First-principles data

VWSiGe (space group Pmm2, no. 25) by PBEsol => lowest optical phonon at the zone centre (negative if imaginary) 82.62 cm⁻¹, electron-phonon coupling constant λ 0.427, electrons' mean free path at 300 K 5.324 nm
Zr2Ge (space group P4/nmm, no. 129) by r²SCAN => lowest optical phonon at the zone centre (negative if imaginary) 109.9 cm⁻¹
CaIrO3-type MgGeO3, +0.75% uniaxial strain along [010] by PBEsol => lowest optical phonon at the zone centre (negative if imaginary) 120.4 cm⁻¹, mean electronic relative permittivity 4.025, long-wavelength refractive index (mean over directions) 2.006 [measured: unstrained MgGeO3 (phase not stated): refractive index = 1.759 (at 589 nm, greatest principal value)]
Pb2ZrS5Se (space group P3m1, no. 156) by HSE06+D3(BJ) => lowest optical phonon at the zone centre (negative if imaginary) 22.02 cm⁻¹
CrMo2W (space group F-43m, no. 216) by LDA => lowest optical phonon at the zone centre (negative if imaginary) 188.1 cm⁻¹
Mg3Zn2Ag3 (space group P-62m) by PBEsol => lowest optical phonon at the zone centre (negative if imaginary) 68.18 cm⁻¹
Pd2Tl3 (space group P-3m1) by PET-OMat-S (machine-learned potential) => lowest optical phonon at the zone centre (negative if imaginary) 48.75 cm⁻¹
Al2Te5 (space group Cmc2_1, no. 36), -1% biaxial strain in the (001) plane by HSE06+D3 => lowest optical phonon at the zone centre (negative if imaginary) 13.84 cm⁻¹
TaTe4 (space group P4/mcc, no. 124), +2.25% shear strain between [110] and [001] by PET-OMat-S (machine-learned potential) => lowest optical phonon at the zone centre (negative if imaginary) 64.14 cm⁻¹
HfSiO4 (space group I4_1/amd, no. 141) by r²SCAN => lowest optical phonon at the zone centre (negative if imaginary) 147.0 cm⁻¹, mean lattice thermal conductivity at 300 K 20.07 W/(m K), lattice thermal conductivity across the c axis at 300 K 19.26 W/(m K), lattice thermal conductivity along the c axis at 300 K 21.69 W/(m K), mean lattice thermal conductivity at 300 K with a single isotope of each element 20.21 W/(m K) [measured: thermal conductivity = 13.3 W/(m K) (polycrystal, 97.6% dense, 303 K, laser flash and hot disk), thermal conductivity = 11 W/(m K) (polycrystal, 295 K)]
stannite-type SnCdCu2Se4 by r²SCAN => lowest optical phonon at the zone centre (negative if imaginary) 47.90 cm⁻¹
ilmenite-type LiNbO3 (space group R-3), +1% biaxial strain in the (0001) plane, other dimensions held by PBEsol => lowest optical phonon at the zone centre (negative if imaginary) 165.9 cm⁻¹, mean electronic relative permittivity 4.468, long-wavelength refractive index (mean over directions) 2.114, birefringence (extraordinary less ordinary index) -0.425 [measured: unstrained LiNbO3 (R3c): electronic permittivity = 4.5 (single crystal, at 1060 nm, square of refractive index at 1.06 um), refractive index = 2.2 (at 1550 nm), size of the birefringence = 0.09 (single crystal, at 589 nm)]
VS (space group Pnma, no. 62), +1.5% shear strain between [001] and [100] by r²SCAN => lowest optical phonon at the zone centre (negative if imaginary) 120.4 cm⁻¹
Cu5Sb (space group C2/m, no. 12) by PET-MAD-S 1.6 (machine-learned potential) => lowest optical phonon at the zone centre (negative if imaginary) 73.72 cm⁻¹
AlW (space group P4/nmm, no. 129) by PET-MAD-S 1.6 (machine-learned potential) => lowest optical phonon at the zone centre (negative if imaginary) 140.9 cm⁻¹
BaSi2 (space group P6/mmm, no. 191), -1% uniaxial strain along [11-20] by r²SCAN => lowest optical phonon at the zone centre (negative if imaginary) -90.64 cm⁻¹